Computed values

DFT (PBEsol) predicts that K4CdAsP in R3m has a volume of 36 Å³ per atom. SevenNet-l3i5+D3(BJ) (machine-learned potential) predicts that hexagonal ordered GaSe$_{0.5}$S$_{0.5}$ in P6$_{3}$mc (uniaxially strained by -2% along [1$\bar{1}$00]) has a volume of 23 Å³ per atom. WC predicts that trigonal Al$_{2}$GaP$_{2}$As in P3m1 has a calculated smallest direct gap of 1.542 eV. MACE-MPA-0 (machine-learned potential) gives antiperovskite Ti3InC in Pm-3m (remark: without LO-TO splitting) a highest zone-center phonon frequency of 391 cm⁻¹. DFT (PBE) gives trigonal B$_{2}$NSb in P3m1 ((0001) plane strained biaxially by +2%) a strain normal to the (0001) plane of -0.610 %. MACE-MPA-0 (machine-learned potential) predicts that Sr2ZrRuO6 in P4/mmm (remark: not the ground state; without LO-TO splitting) has a highest zone-center phonon frequency of 714 cm⁻¹. DFT (PBEsol) gives cubic Be$_{3}$VO$_{4}$ in Pm$\bar{3}$m a net magnetic moment of 0.0 μB per atom. GLLB-SC predicts that Zr3Ge3N8 in R3 (+1% biaxial strain in the (0001) plane) (remark: doubtful) has a hole mass (harmonic mean over directions) of 2.671 m_e. HSE06@PBE gives a sheet of SnGeSSe (+1% uniaxial strain along a shortest lattice vector) (remark: doubtful: the k-points may have missed a band edge, or a crossing of bands) a calculated band gap of 1.4 eV. r2SCAN meta-GGA gives a sheet of InGaSSe (remark: doubtful) an ionization potential of 6.0 eV. PET-MAD-S 1.6 (machine-learned potential) predicts that orthorhombic ThMoB$_{4}$ in Cmmm has a volume of 11 Å³ per atom. In the lab, it shows a volume of 11.35 Å³/atom (diffraction). MACE-MPA-0 (machine-learned potential) predicts that trigonal VTaN$_{2}$ in P$\bar{3}$m1 has an elastic constant C44 of 95.39 GPa, a Poisson's ratio (Hill average) of 0.313, a longitudinal speed of sound in a polycrystal of 6.289 km/s, a transverse speed of sound in a polycrystal of 3.279 km/s and an elastic Debye temperature of 507.8 K. rSCAN gives CdTe a volume of 35 Å³ per atom. As measured, it has a volume of 34.01 Å³/atom (diffraction). revPBE predicts that cubic CsO4Cl in F-43m (+3.6% biaxial strain in the (111) plane) (remark: without LO-TO splitting) has a highest zone-center phonon frequency of 1004 cm⁻¹. WC predicts that tetragonal Ba$_{2}$ZrSnO$_{6}$ in P4/mmm (remark: doubtful: it includes the strain energy of another functional's geometry) has a formation energy of -2.9 eV per atom. DFT (PBEsol) gives trigonal ZrSi$_{3}$C$_{2}$Ge$_{2}$ in P3m1 (under 15 GPa) a density of states within about 0.2 eV of the Fermi level of 0.294 states/eV per atom. r2SCAN+SOC gives K2TaNbO6 in P4/mmm a calculated band gap of 2.0 eV. Experiment gives KTa0.5Nb0.5O3 (alloy) a band gap of 3.6 eV. DFT (PBEsol) predicts that tetragonal Pb$_{2}$SnTiO$_{6}$ in P4/mmm has a hole mass (harmonic mean over directions) of 0.468 m_e. SevenNet-0 (machine-learned potential) predicts that tetragonal WO$_{3}$ in P4/nmm has a volume of 14 Å³ per atom. In the lab, it shows a volume of 13.83 Å³/atom (diffraction). PBE+U gives rhombohedral SrCoMn$_{3}$O$_{8}$ in R$\bar{3}$m a volume of 14 Å³ per atom. DFT (PBE) predicts that monoclinic PdAu$_{3}$ in C2/m ((100) plane strained biaxially by +1.6%) has a calculated band gap of 0.0 eV. DFT (PBE) predicts that Na2MnCl4 in Pbam (+1.5% uniaxial strain along [001]) has a volume of 23 Å³ per atom. Experimentally, unstrained Na2MnCl4 (Pbam) has a volume of 22.66 Å³/atom (diffraction). DFT (PBE) gives monoclinic Hf$_{2}$ZrTiSi$_{4}$ in Pm ((100) plane strained biaxially by -1.5%) a density of states within about 0.2 eV of the Fermi level of 0.267 states/eV per atom. r2SCAN meta-GGA predicts that tetragonal InGa$_{2}$AsSb$_{2}$ in I$\bar{4}$m2 (remark: doubtful: it includes the strain energy of another functional's geometry) has a formation energy of -0.3 eV per atom.